Simulation summary

At the DFT-PBEsol level, Mn15Co in Cmmm, no. 65 (at the lattice parameters of V15Co) (remark: doubtful) shows a magnetic moment of 0.38 μB/atom.
According to DFT-HSE06, FeRhAl2 in P4/mmm, no. 123 (at the lattice parameters of FeCoAl2) has a calculated band gap of 0.00 eV.
At the PET-MAD-S 1.6 (machine-learned potential) level, ZrTi2MoN4 in R3m, no. 160 (under biaxial strain of -1% in the (0001) plane) shows an energy relative to the unstrained cell of 1.894 meV/atom and a mean in-plane stress, positive in tension of -3.019 GPa.
At the optB88-vdW level, AlY in Pm-3m shows a calculated band gap of 0.00 eV.
According to DFT-r2SCAN, RbAgHgSe2 in I-4m2, no. 119 has a calculated band gap of 0.41 eV.
According to HSE03, WPd3Cu2 in P4/mmm, no. 123 (under biaxial strain of +2% in the (001) plane) has a density of states within about 0.2 eV of the Fermi level of 0.418 states/eV per atom.
At the SOGGA level, Mo4Mn5CrFe2 in C2/m shows a volume of 11.9 Å³/atom.
At the rev-vdW-DF2 level, HfW2S8 in P-3m1 shows a formation energy of -0.60 eV/atom.
At the optB86b-vdW level, TaVSn2Se8 in P-1, no. 2 shows a density of states within about 0.4 eV of the Fermi level of 0.460 states/eV per atom, a spin polarisation near the Fermi level of 39.10 % and a largest spin moment on one atom of 1.373 μB.
According to rVV10, Np2Rh2Sn in P4/mbm, no. 127 (uniaxial strain ∥ [001]: +3%, transverse dimensions constant) has a calculated band gap of 0.00 eV.
At the MS2 level, L10 RhMn in P4/mmm (on the lattice of PtMn) shows a calculated band gap of 0.00 eV.
At the DFT (LDA) level, dry ice (CO2) shows an electron effective mass of 0.77 m_e.
At the N12-SX level, In2Al4P5Sb in P3m1, no. 156 (+1.5% biaxial strain in (10-10), no Poisson relaxation) shows a calculated band gap of 1.02 eV.
At the DFT-PBEsol level, MgHg2Zn2Se5 in R3m, no. 160 shows a shear modulus (Hill average) of 17.32 GPa, a Young's modulus (Hill average) of 46.94 GPa, an elastic constant C11 of 76.31 GPa, an elastic constant C12 of 42.33 GPa, an elastic constant C13 of 38.90 GPa and an elastic constant C33 of 95.19 GPa.
According to HSE06@PBE, AlGa2N3 in Cmc2_1, no. 36 (uniaxial strain ∥ [001]: -4.5%, transverse dimensions constant) has a calculated band gap of 4.24 eV. When AlGa2N3 (alloy, P63mc) is measured, the band gap is 4.09 eV (film, photoluminescence peak).
At the SevenNet-0 (machine-learned potential) level, Ga2AsSb in Fdd2 (I-42d order) shows a volume of 26.7 Å³/atom.